Simulation summary

crystal	symmetry	case	expt.	theory	remark	result
rhombohedral Zn2Hg2CdTe5	R3m, No. 160	(010)-oriented surface, 4.5 Å thick layer	-	HSE06	-	theoretical energy gap 2.5 eV
CuNb2C MAX phase	-	neutral point defect V_C, 32 atoms/cell	-	OFR2	-	density of states within about 0.4 eV of the Fermi energy 0.678 states/eV per atom
Nb5Ru	Cmmm	-	-	PBEsol	-	volume 17 Å³/atom
hexagonal V4C2PS	P-6m2, No. 187	neutral point defect S_C, 32 atoms/cell	-	HSEsol	-	density of states within about 0.4 eV of the Fermi energy 0.446 states/eV per atom
tetragonal YB2C2	P4/mbm, No. 127	neutral point defect V_B, relative to the pure elements, supercell of 40 atoms	-	SevenNet-0 (machine-learned potential)	-	energy of formation 1.9 eV
orthorhombic ZnSnHfN	Cmcm, No. 63	-	-	PET-OMAD-S (machine-learned potential)	-	bulk modulus 68 GPa
Ruddlesden-Popper Ba2SnO4	I4/mmm	Ca substituting for Sn, 1 in 5	-	PBEsol	-	net magnetic moment of the simulation cell (spin only) 1.987 Bohr magnetons; maximum atom-resolved spin moment 0.357 Bohr magnetons
trigonal Ga3In3Sc2N8	P3m1, No. 156	neutral point defect V_In (site 3 of 3), 48 atoms/cell	-	r2SCAN+D3(BJ)-ATM	-	net magnetic moment of the simulation cell (spin only) 3 Bohr magnetons; maximum atom-resolved spin moment 0.704 Bohr magnetons
tetragonal W2ZnCaO8	I-4, No. 82	-	-	r2SCAN	doubtful	directionally averaged hole effective mass (harmonic mean) 2.048 m₀
tetragonal ZnIr3V2	P4/mmm, No. 123	neutral point defect Vac_V, 24 atoms/cell	-	SOGGA	-	density of states within about 0.4 eV of the Fermi energy 0.761 states/eV per atom
hexagonal Sc2MgN	P63/mmc, No. 194	-	-	BLYP	doubtful: it includes the strain energy of another functional's geometry	formation energy -1.0 eV per atom
Cd5Hg2Se7	P1	-	-	WC	-	theoretical HOMO-LUMO gap 0.096 eV
MnAt2	C2/m	-	-	DD-r2SCANH	-	theoretical largest energy gap near the Fermi level 3.094 eV; theoretical HOMO-LUMO gap 3.094 eV; maximum atom-resolved spin moment 4.533 Bohr magnetons
Ta6NbN7	Pm	Ti substituting for Ta (site 2 of 3), 1 in 12	-	r2SCAN	-	a 5.084 angstrom; length of lattice vector b 2.871 angstrom; length of lattice vector c 10.59 angstrom; average distance from the dopant site to its 6 nearest neighbors 2.218 angstrom; per-atom volume change ΔV/V0 -0.645 %
rhombohedral AlCdSbSe	R3m, No. 160	(11-20)-oriented surface, 15.2 Å thick layer	-	r2SCAN	-	EA 4.0 eV
monoclinic ZrFeBr6	C2/m, No. 12	point defect In_Fe, 1 out of 4	-	r2SCAN0	-	theoretical largest energy gap near the Fermi level 3.104 eV; theoretical HOMO-LUMO gap 0.685 eV; net magnetic moment of the simulation cell (spin only) 3 Bohr magnetons; maximum atom-resolved spin moment 3.748 Bohr magnetons
wolframite-type nickel(II) molybdate	P2/c, No. 13	(001)-oriented surface, 4.9 Å thick layer	bulk NiMoO4 (P2/c): band gap 1.7 eV (polycrystal, 295 K, optical reflectance edge)	HSE06	not the ground state	theoretical energy gap 3.7 eV
hexagonal Zn6Au3Ca2	P-62m, No. 189	(10-10)-oriented surface, 19.8 Å thick layer	-	PET-OMat-S (machine-learned potential)	-	γ_surf 0.7 J m⁻²
orthorhombic Pt3Pd2Fe4	Fmm2, No. 42	-	-	MACE-MPA-0 (machine-learned potential)	-	modulus of rigidity (Hill average) 77.37 GPa; Young's modulus (Voigt–Reuss–Hill average) 203.9 GPa; maximum zone-centre phonon frequency ω_max of the modelled cell 213.2 cm-1; Poisson's ratio (Voigt–Reuss–Hill average) 0.318; polycrystalline P-wave velocity 4.688 km/s; S-wave velocity of the polycrystalline material 2.422 km/s
SrAlSiH	P3m1	(11-20) surface, 8.4 Å film	-	HSEsol	-	EA 3.2 eV
trigonal ordered Sn0.0625Si0.4375Ge0.5	P3m1, No. 156	neutral point defect O_i, 32 atoms/cell	-	r2SCAN	-	theoretical largest energy gap near the Fermi level 0.420 eV; theoretical HOMO-LUMO gap 0.420 eV
trigonal Co7Rh2Ru3	P3m1, No. 156	point defect Ag_Ru (site 1 of 3), 16.7% Ag-doped	-	PBEsol	-	a 2.606 angstrom; length of lattice vector c 24.48 angstrom; average distance from the dopant site to its 12 nearest neighbors 2.670 angstrom; per-atom volume change ΔV/V0 1.432 %
tetragonal TiHfGe	I4/mmm, No. 139	(001)-oriented surface, 7.4 Å thick layer	-	HSE06	-	work function φ 3.2 eV
trigonal NbS (niobium(II) sulfide)	P3m1, No. 156	point defect Ga_Nb, 1 out of 18	-	PBEsol	-	substitution energy E_sub 2.3 eV
rhombohedral GaAg2Ca4	R-3m, No. 166	-	-	PBEsol	-	bulk modulus 34 GPa
Ti4IrAu	P4/mmm	(110) surface, 4.3 Å film	-	BLYP	-	density of states within about 0.2 eV of the Fermi energy 1.846 states/eV per atom
monoclinic AuO	C2/c, No. 15	(001)-oriented surface, 7.7 Å thick layer	-	r2SCAN	-	mean nearest-neighbour (NN) spacing 1.985 angstrom; film thickness t from the outermost nuclear positions 6.433 angstrom; shortest nearest-neighbor distance 1.957 angstrom
tetragonal NbK2FrO4	I-42m, No. 121	-	-	mBEEF	-	theoretical energy gap 4.4 eV
orthorhombic TiTa4C5	Immm, No. 71	-	-	vdW-DF-C09	-	density of states within about 0.2 eV of the Fermi energy 0.298 states/eV per atom
orthorhombic NbTaSi	Fmmm, No. 69	(110)-oriented surface, 6.6 Å thick layer	-	HSE06	doubtful: it includes the strain energy of another functional's geometry	γ_surf 2.7 J m⁻²
ThCdNAs	R-3m	-	-	DD-r2SCANH	-	theoretical largest energy gap near the Fermi level 1.230 eV; theoretical HOMO-LUMO gap 1.230 eV
A15 Nb3Si	Pm-3n, No. 223	point defect Hf_Nb, 1 out of 24	-	r2SCAN+D3(BJ)	-	substitution energy E_sub 0.4 eV